Calculated properties

Compound & Symmetry & System & Method & Mean atomic volume [Å3/atom] & expt. \\
\hline
Co4Pt & I4/m & - & r²SCAN & 12 & - \\
Cu3SiO3 & P21 & - & r²SCAN & 12 & - \\
In2O3 & P21/c & - & r²SCAN & 13 & In2O3 (R-3c): volume = 12.61 Å³/atom (diffraction) \\
La2V3N & P4/nmm & treated as non-magnetic & r²SCAN & 21 & - \\
Mg4SnB2 & P-3m1 & - & r²SCAN & 17 & - \\
Cu4MgO3 & Pmm2 & - & r²SCAN & 11 & - \\
Ti2Zn3Si & Pbam & - & r²SCAN & 14 & - \\
ZrV2S5 & P-1 & - & r2SCAN+rVV10 & 19 & - \\